DFT results

crystal & space group & case & functional & remark & result & lab value \\
\hline
(1 0 1)-oriented SrAu$_{3}$Ga$_{4}$ surface & No. 123 & - & r²SCAN & - & WF 3.33 eV & - \\
Pb$_{2}$TeSe & No. 166 & - & r²SCAN with the gap of HSE06, with independent particles & - & imaginary refractive index k of the film at 248 nm 2.26; thin-film refractive index (n) at λ = 248 nm 0.75 & - \\
Hf2IrN2 & I4/mmm & - & r²SCAN & - & highest zone-centre vibrational wavenumber excluding the longitudinal-optical (LO) shift 708 cm⁻¹; wavenumber of the softest optical phonon 112 cm⁻¹; root mean square phonon frequency ω$_{rms}$ 357 cm⁻¹ & - \\
Ag$_{2}$GaAlO$_{4}$ & No. 164 & - & HSE & - & calculated E$_{g}$^dir 3.79 eV & - \\
K$_{2}$ZnSnTe$_{4}$ & No. 121 & - & strained cells' stresses (r²SCAN+rVV10) & - & longitudinal modulus C$_{L}$ as entered in AMSET 41 GPa & - \\
CdBeS2 & I-42d & - & the Bethe-Salpeter equation (on r²SCAN's bands) & - & Bethe-Salpeter binding energy E$_{b}$ of the first singlet exciton 0.116 eV; first bright exciton energy above S$_{1}$ 0.000 meV; offset above S$_{1}$ of the lowest singlet exciton that is not optically dark 0.000 meV; total oscillator strength of the lowest bright exciton 0.23 per nm³; f$_{osc}$ (first bright exciton, optimal polarization) 0.7 per nm³; singlet–triplet energy gap ΔE$_{ST}$ 8.9 meV & - \\
CaZn$_{2}$Ge$_{2}$ & No. 139 & - & r²SCAN+rVV10 & - & volume 18.9 Å3/atom & volume 19.23 Å³/atom (diffraction) \\
Y$_{3}$Se$_{3}$S & No. 214 & - & r²SCAN & - & G 35 GPa; Young's modulus 88 GPa & - \\
CdGeO$_{3}$ ilmenite & No. 148 & - & r²SCAN & - & r2SCAN Boltzmann-transport lattice thermal conductivity κ$_{l}$ along the best-conducting direction at 300 K 9.61 W/m-K; lattice thermal conductivity enhancement on isotopic purification at 300 K (r2SCAN) 1.67 % & - \\
KAuSe$_{2}$ & No. 127 & - & r²SCAN & - & bulk modulus 25 GPa & - \\
AgIn$_{3}$P$_{2}$Te$_{2}$ & No. 115 & temperature: 300, mass of: Te, mass: 32.1 & Boltzmann equation in r²SCAN, with Te's mass set to 32.1 & - & κ$_{l}$,avg (300 K, BTE, r2SCAN, mass of one element modified) 3.67 W/m-K; largest principal value of the r2SCAN BTE lattice thermal conductivity tensor at 300 K with the mass of one element artificially altered 4.45 W/m-K; minimum over directions of the lattice thermal conductivity κ$_{l}$ at 300 K from r2SCAN Boltzmann transport with mass substitution on one element 2.11 W/m-K; ratio of κ$_{ph}$ along the most conductive direction to that along the least conductive at 300 K with one element assigned a different mass (Boltzmann transport, r²SCAN meta-GGA) 2.11; mean phonon thermal conductivity of the isotopically pure crystal at 300 K from the Boltzmann transport equation in r2SCAN, with the mass of one element altered 3.68 W/m-K; average frequency-normalised phonon broadening at 300 K from Boltzmann transport in r2SCAN with a modified mass for one element 1.35 % & - \\
AuGeTe & No. 29 & - & r²SCAN+rVV10 & - & crystal density 9.49 g/cm^3; ΔE vs. competing phases 24 meV per atom; cohesive energy 3.49 eV atom⁻¹; density of states at the Fermi energy 0.47 per eV per atom & - \\
Mg$_{2}$ZnO$_{3}$ & No. 71 & carriers: electrons & a model fitted to full electron-phonon transport (PBEsol, on bands fitted to HSE06's) & - & highest direction-averaged electron power factor (PF), modelled by a fit to full matrix elements 4.7 μW/(cm K²) & - \\
Sc$_{3}$SiTe$_{2}$ & No. 166 & - & r²SCAN & - & calculated E$_{g}$ 0.00 eV & - \\
BaCa$_{2}$(AsO$_{4}$)$_{2}$ & No. 148 & - & Boltzmann equation in r²SCAN & - & proportion of κ$_{L}$ due to wave-like phonon tunnelling at 300 K (Boltzmann equation, r2SCAN) 18.99 %; lattice thermal conductivity anisotropy ratio κ$_{max}$/κ$_{min}$ at 300 K (BTE, r2SCAN) 1.20; smallest eigenvalue of the κ$_{L}$ tensor at 300 K (r2SCAN-BTE) 1.85 W/m-K; mean ratio of phonon line width to phonon frequency at 300 K (DFT-BTE, r2SCAN) 3.30 %; orientationally averaged κ$_{lat}$ at 300 K from r2SCAN 1.97 W/m-K & - \\
Al$_{2}$Ge$_{2}$O$_{7}$ & No. 15 & - & r²SCAN+rVV10 & - & formation energy from the elements -2.52 eV atom⁻¹ & - \\
Sc$_{3}$InS$_{6}$ & No. 146 & - & Boltzmann equation in r²SCAN & - & proportion of the phonon thermal conductivity due to interband tunnelling at 300 K in r2SCAN 10.04 %; lattice thermal conductivity anisotropy ratio κ$_{max}$/κ$_{min}$ at 300 K (BTE, r2SCAN) 1.14; smallest eigenvalue of the κ$_{L}$ tensor at 300 K (r2SCAN-BTE) 2.75 W/m-K; average frequency-normalised phonon broadening at 300 K at the r2SCAN level 2.3 %; average κ$_{L}$ at 300 K (BTE, r2SCAN) 2.88 W/m-K & - \\
RbInTe$_{2}$ & No. 140 & - & r²SCAN & - & crystal density 5.05 g/cm^3; ΔE vs. competing phases -65 meV per atom; cohesive energy 2.82 eV atom⁻¹ & - \\
Sc6IrO12 & R-3 & - & r²SCAN, with HSE06's ε∞ & - & highest zone-centre vibrational frequency including the LO shift 770 cm⁻¹; static birefringence 0.504 & - \\
SrHgAl & No. 62 & spin-orbit: if heavy & Ziman's formula (on r²SCAN's electron-phonon coupling, with PBEsol's spin-orbit correction) & - & phonon-limited TCR at 300 K (r2SCAN, including any SOC correction) 0.352 % per K & - \\
Y$_{3}$Au$_{3}$Sb$_{4}$ & No. 220 & - & Boltzmann equation in r²SCAN & - & mean ratio of phonon line width to phonon frequency at 300 K (DFT-BTE, r2SCAN) 1.73 % & - \\
BeGeSbP & No. 9 & - & r²SCAN & - & volume 21.1 Å3/atom & - \\
Zr2Cu7 & C2/m & - & r²SCAN & - & net magnetization 0.00 μB per atom & - \\
Fe$_{3}$GaC & No. 166 & j: 0.3, double counting: fixed, bands: r2scan, kelvin: 600 & r²SCAN+DMFT at 600 K with J = 0.3 eV and a fixed double counting & - & relative change in ρ at one-tenth of the assumed scattering rate 63 % & - \\
chalcopyrite CuGaTe$_{2}$ & No. 122 & - & r²SCANh & without LO-TO splitting & highest Γ-point phonon frequency 210 cm⁻¹ & - \\
Zn$_{3}$Al$_{24}$O$_{40}$ & No. 8 & - & HSE & the magnetic order is undecided & maximum on-site magnetic moment 0.71 μB; magnetization 0.04 T & - \\
Zn2Si2AsP3 & C2 & - & strained cells' stresses (r²SCAN) & - & longitudinal modulus C$_{L}$ as entered in AMSET 165 GPa & - \\
Co$_{3}$Cr$_{4}$(PO$_{4}$)$_{6}$ & No. 2 & - & r²SCAN+rVV10 & - & volume 10.7 Å3/atom & volume 10.71 Å³/atom (diffraction) \\
GeIBr & No. 166 & - & HSE & - & assured hole density-of-states effective mass (HSE06) 3.61 m₀; mean intralayer hole effective mass with the HSE06 hybrid functional 3.045 m₀ & - \\
Rb$_{2}$PdTe$_{2}$ & No. 71 & - & HSE & - & calculated E$_{g}$^dir 2.02 eV & - \\
(0 0 1)-oriented Cs$_{2}$TeSe$_{3}$ surface & No. 14 & - & r²SCAN+rVV10 & - & ionisation energy 5.26 eV & - \\
ZnBeO$_{2}$ & No. 122 & - & r²SCAN & - & formation energy from the elements -2.26 eV atom⁻¹ & - \\